Formula; Space group; Case; Functional; Remark; Result; experiment
Sr3GeO; Imma; on the lattice of Ba3GeO; PBEsol; doubtful: the gap is so narrow that the bands may be crossed or inverted; calculated band gap 0.07 eV; -
Hg2Cd3S4Se; R3m; -; HSE06; -; calculated minimum direct band gap 0.756 eV; -
CsBe4P3; P4/mmm, tetragonal; +2% uniaxial strain parallel to [100]; HSE06; -; calculated band gap 1.42 eV; -
Cs2KRbPt2C4; Cm, monoclinic; -; LAK; doubtful: it includes the strain energy of another functional's geometry; enthalpy of mixing ΔH_mix from the P3m1 end members CsRbPtC2 and CsKPtC2 -0.084 meV atom⁻¹; -
Cs2KMoBr4F2; I4/mmm, tetragonal; -; HSE06; -; calculated band gap 2.94 eV; -
SnSiGe2; P3m1, trigonal; +1.5% uniaxial strain parallel to [1-100]; PBEsol; -; atomic volume 25.0 Å³ per atom; -
Fe2Rh4SnPb; Cmmm, orthorhombic; -; PET-OMat-S (machine-learned potential); -; bulk modulus 152 GPa; -
Mn2CoSn; F-43m, cubic; -2.4% uniaxial strain parallel to [111]; PBEsol+SOC; -; total magnetic moment per atom 1.90 Bohr magnetons per atom; unstrained Mn2CoSn (F-43m): saturation moment per atom = 0.745 μB (polycrystal, 5 K, SQUID)
Ga5P2Sb3; Imm2, orthorhombic; -; PBEsol; -; elastic Debye temperature θ_D 305.2 K; -
GeBi4Te7; P-3m1, trigonal; sheared by +4.5% between the [1-100] and [0001] axes; rVV10; -; "E(ε) − E(0) 6.690 meV atom⁻¹; shear stress 1.394 GPa"; -
Ta3VSn4; Amm2, orthorhombic; -; r2SCAN+SOC; -; average DOS within approximately ±0.4 eV of the Fermi level 0.677 states/eV per atom; -
Mg3PCl3; Pm, monoclinic; -; r2SCAN+SOC; -; heat of formation -1.56 eV/atom; -